Calculated properties

| Crystal | Symmetry | System | experiment | Method | Remark | Result |
|---|---|---|---|---|---|---|
| ordered Hf0.125Ti0.875O2 | P1 | uniaxial strain ε = +2% along [001] | - | GFN1-xTB (tight binding) | doubtful | average electron effective mass 3.46 m₀ |
| rock-salt LaSb | Fm-3m | - | volume 34.17 Å³/atom (diffraction) | r²SCAN-L | - | volume 34.9 Å^3/atom |
| Mo3Co3Ag2 | Pmm2 | - | - | PBEsol | - | net magnetic moment μ 0.38 μ_B/atom |
| C22Br14 | C2/m | - | - | r²SCAN+rVV10 | - | hole conductivity effective mass (directional harmonic mean) 2.145 m₀ |
| lithium platinum hydride Li2PtH6 | Fm-3m | uniaxial strain ε = +1% along [110] | - | LDA | - | volume 7.7 Å^3/atom |
| antifluorite Rb2O | - | at a pressure of 1.5 GPa | - | DSH+SOC | - | computed energy gap 4.54 eV |
| Y4OTe5 | C2/m | - | - | HISS | doubtful: it relaxed to a cell whose proportions differ from the given one's by over 8% | volume 38.8 Å^3/atom |
| Mn3Co5 | Pmm2 | +3% biaxial strain in the (001) plane | - | PBEsol | - | lattice constant a 2.492 angstrom; cell parameter along the b axis 8.001 angstrom; cell parameter along the c axis 4.176 angstrom; mass density 9.163 g/cc; mean nearest-neighbor separation 2.413 angstrom; shortest Co–neighbor distance in the first coordination shell 2.407 angstrom |
| Ni-Au-Zn compound Ni2AuZn | P4/mmm | - | - | r2SCAN | - | volume 12.8 Å^3/atom |
| LaIrRhPt3 | Imma | - | - | vdW-DF-cx | - | near-Fermi-level density of states (DOS, window half-width ≈ 0.4 eV) 0.780 states/eV per atom |
| Mn-Ru-Pb compound MnRu4Pb3 | I4/mmm | (001)-plane biaxial strain: -0.8% | - | HSE06 | - | near-Fermi-level density of states (DOS, window half-width ≈ 0.4 eV) 0.366 states/eV per atom; largest atomic spin magnetic moment 4.357 μ_B |
| calcium nitride Ca3N2 | P6_3/mmc | - | - | TASK | - | average electron effective mass 0.36 m₀ |